GeSc₂S₄ in I4̄m2, tetragonal / DFT (LDA) / mean atomic volume: 19.3 A^3/atom
wurtzite SiGe in P6₃mc, hexagonal / DFT-PBE / mean atomic volume: 22.1 A^3/atom
Ti₂TaNbMo₂Si₁₂ in C2, monoclinic / DFT-PBEsol / mean atomic volume: 13.8 A^3/atom
B2 CoSi / DFT-PBE / mean atomic volume: 10.8 A^3/atom
BiNbO₄ in P2/c, monoclinic / MACE-MPA-0+D3(BJ) (machine-learned potential) / mean atomic volume: 13.3 A^3/atom [expt.: BiNbO4 (P-1): volume = 13.55 Å³/atom (diffraction)]
SnSi₁₁ in P1, triclinic / DFT-PBEsol / mean atomic volume: 21.1 A^3/atom
InSbSeTe2 in R3m / PBE+D3(BJ) / mean atomic volume: 28.9 A^3/atom
CsNa₃O₂ in C2/m, monoclinic / DFT-PBEsol / mean atomic volume: 19.3 A^3/atom
Si₂Ge₅C in P4̄2m, tetragonal / DFT-r2SCAN / mean atomic volume: 19.2 A^3/atom
MnCrGe₂ in Fm3̄m, cubic / MACE-MPA-0 (machine-learned potential) / mean atomic volume: 13.9 A^3/atom
RuPt4 in I4/mmm / PET-MAD-S 1.6 (machine-learned potential) / mean atomic volume: 14.9 A^3/atom
BiSbSe₃ in R3m, rhombohedral / PET-MAD-S 1.6+D3(BJ) (machine-learned potential) / mean atomic volume: 27.9 A^3/atom